Calculated properties

V11Ir [Immm, no. 71] / DFT-PBEsol (remark: without LO-TO splitting) / top zone-centre optical mode: 305 1/cm
EuAu2Ge2 [I4/mmm, no. 139] / DFT-PBEsol / a-axis length: 4.419 Å / lattice parameter c: 10.34 Å / density ρ: 11.37 g cm⁻³ / average nearest-neighbour interatomic distance: 2.687 Å / minimum nearest-neighbour distance: 2.443 Å; vs observed: a = 4.473, c = 10.34 Å (single crystal, single-crystal X-ray diffraction)
chalcopyrite CuGaSe2(110) slab, 4.0 Å thin film / PBEsol+D3 / ionisation energy: 5.50 eV
W2V2S5Te3 [P3m1] / r2SCAN+D3(BJ) / a-axis length: 3.309 Å / lattice parameter c: 25.81 Å
Pt7Ag [Fm-3m, no. 225], neutral point defect V_Pt (next to 12 Pt), supercell of 32 atoms / HISS / N(E) within ~0.4 eV of EF: 0.732 states/eV per atom
Ba2Pt6GaAs [R-3m], neutral Ba interstitial, 30-atom cell, from the pure elements / PET-MAD-S 1.6 (machine-learned potential) / E_form: 1.26 eV
BaLa5Sb6 [C2/m, no. 12] / r2SCAN+SOC / N(E) within ~0.4 eV of EF: 0.433 states/eV per atom
LaAu2ZnGa [I-4m2, no. 119] / r2SCAN+SOC / N(E) within ~0.2 eV of EF: 0.593 states/eV per atom
Zr2Cu2GeSiP2 [P-4m2, no. 115], point defect Na_Zr, 1 out of 8 / HISS / N(E) within ~0.4 eV of EF: 0.165 states/eV per atom
La2InGe(110) slab [Amm2, no. 38], 9.4 Å thin film / SOGGA (remark: doubtful: it includes the strain energy of another functional's geometry) / γ_surf: 0.93 J m-2
V4W5 [I4/mmm, no. 139], neutral antisite vanadium on the W sublattice (14-fold site), supercell of 27 atoms, under tungsten-rich conditions / DFT (r2SCAN) / E_form: 0.35 eV
FeC6N6H8O2 [C2/m, no. 12], point defect F_O, 1 out of 4 / rVV10 / total spin magnetic moment of the cell: 7 Bohr magnetons / largest single-site spin moment (m_max): 3.328 Bohr magnetons
HgZnSSe [P2221], (110) surface, 12.2 Å film / DFT-PBEsol / γ_surf: 0.27 J m-2
Al5P3Sb2 [Imm2, no. 44] / DFT-PBEsol / V/N: 23.5 Å³/atom
Ti4CuGaN2 [P-6m2, no. 187], point defect Au_Cu, 1 out of 4 / SevenNet-0 (machine-learned potential) / substitution energy E_sub: -0.61 eV
NiAs-type MgTe [P63/mmc], Ge substituting for Te, 2.78% Ge / hybrid DFT (HSE06) / total spin magnetic moment of the cell: 2 Bohr magnetons / largest single-site spin moment (m_max): 0.512 Bohr magnetons
NiAuIn2 [P-3m1], (11-20) surface, 6.2 Å film / DFT-PBEsol / work function: 4.33 eV
Ta10Nb(001) slab [C2/m, no. 12], 7.1 Å thin film / DFT (r2SCAN) / average nearest-neighbour interatomic distance: 2.742 Å / film thickness t from the outermost nuclear positions: 6.050 Å / minimum nearest-neighbour distance: 2.706 Å
Ir3Rh3Co10 [C2] / DFT-PBEsol / net spin moment: 0.95 Bohr magnetons per atom
NbWV2S8 [Imm2, no. 44], point defect P_S (site 2 of 4), 1 out of 16 / HSE06+D3(BJ) / N(E) within ~0.4 eV of EF: 0.134 states/eV per atom / spin polarisation near the Fermi level: 18.81 % / total spin magnetic moment of the cell: 2.974 Bohr magnetons / largest single-site spin moment (m_max): 1.136 Bohr magnetons
ZrSnPtS6 [Cm], sheet, 2 layers / hybrid DFT (HSE06) / calculated minimum direct energy gap: 2.330 eV / directional harmonic mean hole mass ⟨1/mh*⟩⁻¹: 0.505 m₀
GeF2 [P2_12_12_1, no. 19], point defect Sn_Ge, 25% Sn doping / DSH / calculated widest band gap in the vicinity of the Fermi level: 6.185 eV / calculated energy of the lowest unoccupied state relative to the highest occupied state: 6.185 eV
Rb2RuI6 [Fm-3m, no. 225] / OFR2 (remark: doubtful: it includes the strain energy of another functional's geometry) / heat of formation: -0.95 eV/atom
HfZrS2Te2, point defect Nb_Hf in a sheet, 1 out of 6 / hybrid DFT (HSE06) / work function: 5.05 eV